DFT results

formula	space group	theory	result	measured
Li4Ag8ZnGa3	Pm-3m	DFT (PBEsol)	mass density 7.997 g/cm³; mean NN distance 2.694 Å; length of lattice vector a 6.231 Å; mean Ga–neighbor distance (8 nearest neighbors) 2.701 Å; mean Zn–neighbor distance (8 nearest neighbors) 2.690 Å	-
Sn2CaBaO6	Fm-3m	DFT (PBE)	mass density 6.044 g/cm³; mean NN distance 2.233 Å; length of lattice vector a 8.249 Å; mean Ba–neighbor distance (12 nearest neighbors) 2.917 Å; mean Ca–neighbor distance (12 nearest neighbors) 2.917 Å	-
Al2Ga2PSb3	Amm2	DFT (PBEsol)	mass density 4.600 g/cm³; mean NN distance 2.522 Å; length of lattice vector a 4.222 Å; b-axis length 8.449 Å; unit cell dimension c 11.94 Å; mean Ga–neighbor distance (4 nearest neighbors) 2.582 Å	-
B-Ta2O5	C2/c	DFT (PBEsol)	mass density 8.760 g/cm³; mean NN distance 1.893 Å; length of lattice vector a 12.82 Å; b-axis length 4.869 Å; unit cell dimension c 5.525 Å; conventional unit cell angle β 103.7 °	a = 12.785, b = 4.854, c = 5.528 Å (X-ray powder diffraction, on the paper's own axes); Ta2O5 (rhombic): density = 8.2 g/cm³
InH3O3	P63/m	DFT (PBEsol)	mass density 4.317 g/cm³; mean NN distance 1.162 Å; length of lattice vector a 6.931 Å; unit cell dimension c 3.066 Å; mean In–neighbor distance (15 nearest neighbors) 2.536 Å	InH3O3 (Im-3): density = 4.4 g/cm³
ZnMg2CdSe4	P-42m	DFT (PBE)	mass density 4.211 g/cm³; mean NN distance 2.549 Å; length of lattice vector a 5.994 Å; unit cell dimension c 5.951 Å; mean Zn–neighbor distance (4 nearest neighbors) 2.506 Å; mean Mg–neighbor distance (4 nearest neighbors) 2.592 Å	-
SbInSe2Te	Cm	PBE+D3(BJ)	mass density 6.375 g/cm³; mean NN distance 2.841 Å; length of lattice vector a 19.04 Å; b-axis length 4.075 Å; unit cell dimension c 7.070 Å; conventional unit cell angle β 97.28 °	-
GaAlIn2Sc2N6	Cm	DFT (PBEsol)	mass density 5.168 g/cm³; mean NN distance 2.011 Å; length of lattice vector a 17.83 Å; b-axis length 3.388 Å; unit cell dimension c 5.323 Å; conventional unit cell angle β 90.22 °	-
CdAg	P4/mmm	DFT (r2SCAN)	mass density 9.752 g/cm³; mean NN distance 2.918 Å; mean Cd–neighbor distance (12 nearest neighbors) 3.001 Å; mean Ag–neighbor distance (12 nearest neighbors) 3.001 Å	-
GaInSc2O6	R3	DFT (PBEsol)	mass density 5.428 g/cm³; mean NN distance 2.014 Å; length of lattice vector a 5.264 Å; unit cell dimension c 14.17 Å; mean In–neighbor distance (6 nearest neighbors) 2.197 Å; mean Ga–neighbor distance (6 nearest neighbors) 2.021 Å	-
MgSr	Cmmm	DFT (r2SCAN)	mass density 2.516 g/cm³; mean NN distance 3.631 Å; mean Sr–neighbor distance (12 nearest neighbors) 3.817 Å; mean Mg–neighbor distance (12 nearest neighbors) 3.817 Å	-
Nb2AgLiTe6	C2/m	DFT (PBEsol)	mass density 7.201 g/cm³; mean NN distance 2.780 Å; length of lattice vector a 15.29 Å; b-axis length 3.636 Å; unit cell dimension c 8.847 Å; conventional unit cell angle β 90.78 °	-
Al6As5P	Cm	DFT (PBEsol)	mass density 3.493 g/cm³; mean NN distance 2.422 Å; length of lattice vector a 6.913 Å; b-axis length 11.97 Å; unit cell dimension c 6.913 Å; conventional unit cell angle β 109.5 °	-
Ba2SnAs2	Cmc21	DFT (PBEsol)	mass density 5.675 g/cm³; mean NN distance 2.909 Å; length of lattice vector a 4.311 Å; b-axis length 20.94 Å; unit cell dimension c 7.044 Å; mean Sn–neighbor distance (4 nearest neighbors) 2.915 Å	-
Ni3CoRh	Imm2	DFT (PBEsol)	mass density 10.07 g/cm³; mean NN distance 2.429 Å; length of lattice vector a 2.524 Å; b-axis length 3.525 Å; unit cell dimension c 12.53 Å; mean Co–neighbor distance (12 nearest neighbors) 2.485 Å	-
Ga3AlPSb3	Pm	DFT (PBEsol)	mass density 4.958 g/cm³; mean NN distance 2.510 Å; length of lattice vector a 7.298 Å; b-axis length 4.215 Å; unit cell dimension c 7.298 Å; conventional unit cell angle β 109.4 °	-
NbTaNaKO6	F-43m	DFT (PBE)	mass density 5.593 g/cm³; mean NN distance 2.166 Å; length of lattice vector a 8.005 Å; mean K–neighbor distance (12 nearest neighbors) 2.830 Å; mean Na–neighbor distance (12 nearest neighbors) 2.830 Å	-
PbAl	P4/mmm	DFT (PBEsol)	mass density 8.058 g/cm³; mean NN distance 3.191 Å; mean Pb–neighbor distance (12 nearest neighbors) 3.252 Å; mean Al–neighbor distance (12 nearest neighbors) 3.252 Å	-
L12 PtPd3	Pm-3m	DFT (PBE)	mass density 13.94 g/cm³; mean NN distance 2.788 Å; length of lattice vector a 3.943 Å; mean Pt–neighbor distance (12 nearest neighbors) 2.788 Å; mean Pd–neighbor distance (12 nearest neighbors) 2.788 Å	-
BC8 C	-	DFT (r2SCAN)	mass density 3.567 g/cm³; mean NN distance 1.450 Å; length of lattice vector a 4.473 Å; mean C–neighbor distance (4 nearest neighbors) 1.585 Å	C (hexagonal, P63/mmc): density = 2.25 g/cm³ (293 K)
Sb3GaS4Te2	Cm	r2SCAN+D3(BJ)	mass density 5.209 g/cm³; mean NN distance 2.587 Å; length of lattice vector a 18.13 Å; b-axis length 3.913 Å; unit cell dimension c 7.382 Å; conventional unit cell angle β 94.95 °	-
SnSeS	Imma	DFT (PBE)	mass density 4.835 g/cm³; mean NN distance 2.656 Å; length of lattice vector a 7.539 Å; b-axis length 7.788 Å; unit cell dimension c 10.75 Å; mean S–neighbor distance (3 nearest neighbors) 2.619 Å	-
Mg14SiGeN12	I222	DFT (PBE)	mass density 3.058 g/cm³; mean NN distance 2.005 Å; length of lattice vector a 5.506 Å; b-axis length 10.37 Å; unit cell dimension c 11.59 Å; mean Si–neighbor distance (4 nearest neighbors) 1.770 Å	-
TiTa3	Fm-3m	DFT (PBE)	mass density 13.63 g/cm³; mean NN distance 2.859 Å; length of lattice vector a 6.602 Å; mean Ta–neighbor distance (8 nearest neighbors) 2.859 Å; mean Ti–neighbor distance (8 nearest neighbors) 2.859 Å	-